DFT results

* CdMgSSe (P3m1, No. 156): PBE theoretical bandgap 1.62 eV
* HfSSe, two-dimensional structure: r2SCAN theoretical bandgap 1.07 eV
* spinel MgRh2O4 (Fd-3m), -2% uniaxial strain along [001]: PBE theoretical bandgap 1.07 eV
* Cu3ZnO4 (Cmmm, No. 65): PBEsol theoretical bandgap 0.00 eV
* WMoS2Se2 (P3m1, No. 156), at 2 GPa: PBE0@PBE theoretical bandgap 1.68 eV [expt.: WMoS2Se2 (alloy, P63/mmc): optical gap = 1.74 eV (nanostructure, UV-Vis absorbance)]
* SiGeO4 (P21, No. 4): PBE theoretical bandgap 4.49 eV
* CuPt-ordered Ga2PAs (R3m, No. 160): rSCAN theoretical bandgap 1.41 eV [expt.: GaP0.5As0.5 (alloy, F-43m): band gap = 2.05 eV]
* MgCd3S2Se2 (Amm2, No. 38): HSE06@PBE theoretical bandgap 2.05 eV